Calculated properties

tetragonal ZrTaCN (space group P4/mmm) by r2SCAN => elastic stiffness constant C13 123.1 GPa, elastic stiffness constant C33 575.0 GPa, elastic stiffness constant C44 155.1 GPa, polycrystalline Poisson's ratio ν (Hill average) 0.236, polycrystalline longitudinal elastic wave velocity v_l 7.172 km/s, polycrystalline shear wave velocity 4.214 km/s
CaCdZnS3 (space group P3m1) by PBE => elastic stiffness constant C13 34.59 GPa, elastic stiffness constant C33 91.66 GPa, elastic stiffness constant C44 0.59 GPa, polycrystalline Poisson's ratio ν (Hill average) 0.439
Li2TaAsO6 (space group R-3) by PBE => elastic stiffness constant C13 115.7 GPa, elastic stiffness constant C33 294.0 GPa, elastic stiffness constant C44 133.5 GPa, polycrystalline Poisson's ratio ν (Hill average) 0.217, polycrystalline longitudinal elastic wave velocity v_l 7.108 km/s, polycrystalline shear wave velocity 4.272 km/s
δ′-NbN (space group P63/mmc) by optB88-vdW => elastic stiffness constant C13 155.8 GPa, elastic stiffness constant C33 752.0 GPa, elastic stiffness constant C44 248.5 GPa, polycrystalline Poisson's ratio ν (Hill average) 0.263, polycrystalline longitudinal elastic wave velocity v_l 8.173 km/s, polycrystalline shear wave velocity 4.636 km/s; vs measured: NbN (hexagonal epsilon-NbN, P63/mmc): Poisson's ratio 0.272 (ceramic, 300 K, ultrasonic interferometry), longitudinal speed of sound 8.77 km/s (ceramic, 300 K, ultrasonic interferometry), transverse speed of sound 4.91 km/s (ceramic, 300 K, ultrasonic interferometry)
trigonal CaMg2Sb2 (space group P-3m1) by r2SCAN+D4 => elastic stiffness constant C13 22.30 GPa, elastic stiffness constant C33 76.60 GPa, elastic stiffness constant C44 31.68 GPa, polycrystalline Poisson's ratio ν (Hill average) 0.223, polycrystalline longitudinal elastic wave velocity v_l 4.655 km/s, polycrystalline shear wave velocity 2.780 km/s; vs measured: longitudinal speed of sound 4.33 km/s (polycrystal), transverse speed of sound 2.716 km/s (polycrystal)
SnSF2 (space group P4/mmm) by r2SCAN => elastic stiffness constant C13 3.18 GPa, elastic stiffness constant C33 199.9 GPa, elastic stiffness constant C44 24.95 GPa, polycrystalline Poisson's ratio ν (Hill average) 0.268, polycrystalline longitudinal elastic wave velocity v_l 5.624 km/s, polycrystalline shear wave velocity 3.166 km/s
AsAlO3 (space group R3m) by PBE => elastic stiffness constant C13 23.34 GPa, elastic stiffness constant C33 165.2 GPa, elastic stiffness constant C44 25.07 GPa, polycrystalline Poisson's ratio ν (Hill average) 0.313, polycrystalline longitudinal elastic wave velocity v_l 6.140 km/s, polycrystalline shear wave velocity 3.205 km/s
Sc3InGa2N6 (space group P3m1) by PBEsol => elastic stiffness constant C13 101.8 GPa, elastic stiffness constant C33 414.2 GPa, elastic stiffness constant C44 96.73 GPa, polycrystalline Poisson's ratio ν (Hill average) 0.274, polycrystalline longitudinal elastic wave velocity v_l 7.703 km/s, polycrystalline shear wave velocity 4.301 km/s
AgCu3O2 (space group R-3m) by PBEsol => elastic stiffness constant C13 84.63 GPa, elastic stiffness constant C33 109.1 GPa, elastic stiffness constant C44 6.14 GPa, polycrystalline Poisson's ratio ν (Hill average) 0.443, polycrystalline longitudinal elastic wave velocity v_l 3.936 km/s, polycrystalline shear wave velocity 1.264 km/s
hexagonal PdAg3 (space group P-6m2) by LDA => elastic stiffness constant C13 101.1 GPa, elastic stiffness constant C33 259.2 GPa, elastic stiffness constant C44 34.82 GPa, polycrystalline Poisson's ratio ν (Hill average) 0.361, polycrystalline longitudinal elastic wave velocity v_l 4.408 km/s, polycrystalline shear wave velocity 2.055 km/s
Nb2Cu (space group P4/mmm) by PBEsol => elastic stiffness constant C13 139.7 GPa, elastic stiffness constant C33 200.8 GPa, elastic stiffness constant C44 31.58 GPa, polycrystalline Poisson's ratio ν (Hill average) 0.397, polycrystalline longitudinal elastic wave velocity v_l 5.117 km/s, polycrystalline shear wave velocity 2.116 km/s
HfSi5C6 (space group P3m1) by GFN1-xTB (tight binding) => elastic stiffness constant C13 80.65 GPa, elastic stiffness constant C33 358.8 GPa, elastic stiffness constant C44 4.13 GPa
trigonal ordered Hf0.5Zr0.5S2 (space group P3m1) by rev-vdW-DF2 => elastic stiffness constant C13 9.63 GPa, elastic stiffness constant C33 36.93 GPa, elastic stiffness constant C44 6.95 GPa, polycrystalline Poisson's ratio ν (Hill average) 0.249
hexagonal ordered In0.5Ga0.5S (space group P6_3mc) by PBE+D3(BJ) => elastic stiffness constant C13 11.98 GPa, elastic stiffness constant C33 40.41 GPa, elastic stiffness constant C44 10.11 GPa, polycrystalline Poisson's ratio ν (Hill average) 0.259
YScGaN3 (space group P3m1) by PBEsol => elastic stiffness constant C13 100.2 GPa, elastic stiffness constant C33 378.1 GPa, elastic stiffness constant C44 79.14 GPa, polycrystalline Poisson's ratio ν (Hill average) 0.319, polycrystalline longitudinal elastic wave velocity v_l 7.173 km/s, polycrystalline shear wave velocity 3.695 km/s
tetragonal ordered Ta0.5Nb0.5C (space group P4/mmm) by optB88-vdW => elastic stiffness constant C13 142.0 GPa, elastic stiffness constant C33 653.8 GPa, elastic stiffness constant C44 167.9 GPa, polycrystalline Poisson's ratio ν (Hill average) 0.235, polycrystalline longitudinal elastic wave velocity v_l 7.270 km/s, polycrystalline shear wave velocity 4.280 km/s